Computed values

Ag₂SrGe₂ in I4/mmm, no. 139 by DFT (LDA) => atomic volume 20.1 Å3/atom [experiment: volume 21.49 Å³/atom (diffraction)]
diamond cubic Si in Fd-3m by DFT-PBEsol => lattice thermal conductivity (κxx + κyy + κzz)/3 at 300 K 127.9 W/mK, orientation-averaged phonon thermal conductivity at 300 K for isotopically pure material 134.2 W/mK [experiment: thermal conductivity 148 W/(m K) (fcc, 298 K)]
Mo₃Ag in Pm-3m, no. 221 by EAM (force field) (remark: without LO-TO splitting) => highest-frequency Γ mode without LO–TO splitting 204 1/cm
sederholmite (nickel monoselenide) by DFT-r2SCAN => calculated VBM–CBM gap 0.00 eV
cubic zinc telluride, at 2 gigapascals by DFT-PBEsol => cell parameter a 5.996 angstrom, ρ 5.946 g/cm³, mean nearest-neighbor separation 2.596 angstrom, minimum first-shell distance around Te 2.596 angstrom, distance from Te to its farthest first-shell neighbor 2.596 angstrom, relative volume change -3.352 % [experiment: ZnTe (F-43m) at ambient pressure: a = 6.104 Å (300 K); ZnTe (cubic, F-43m) at ambient pressure: density 5.636 g/cm³ (single crystal, 298 K)]
RuIrAgTi in P3m1 by DFT-r2SCAN => basal-plane ρλ 6.694 10⁻¹⁶ Ω m², ρ0λ along c 12.98 10⁻¹⁶ Ω m²
Si₄Ge₃C in P-43m, no. 215 by DFT-PBEsol => atomic volume 18.1 Å3/atom
NbIn in Pm-3m by DFT-PBE => density of states within about 0.4 eV of the Fermi energy 1.128 states/eV per atom, mixing enthalpy (reference states: Nb and In, both in space group Im-3m) 309.1 meV per atom